danburite (CaSi2B2O8) | HSE | a-axis lattice constant 8.076 angstrom | unit-cell parameter b 7.736 angstrom | c 8.779 angstrom [lab value: a = 8.047 Å (powder, 298 K, Guinier-Hagg XRD with Si standard, on the paper's own axes)]
Ca3Fe2Si3O12 in Ia-3d, no. 230 | AM05 | C33 253 GPa | C44 74.4 GPa | C66 74.4 GPa [lab value: C44 = 85 GPa (andradite, garnet, single crystal, 298 K, 96 mol% andradite)]
SrBi2O6 in P-31m, no. 162 | DFT-LDA | a-axis lattice constant 5.531 angstrom | c 5.223 angstrom [lab value: a = 5.541, c = 5.34 Å (diffraction)]
CeIn3 in Pm-3m | LAK (remark: in its own antiferromagnetic order) | magnetization M 0.00 μB per atom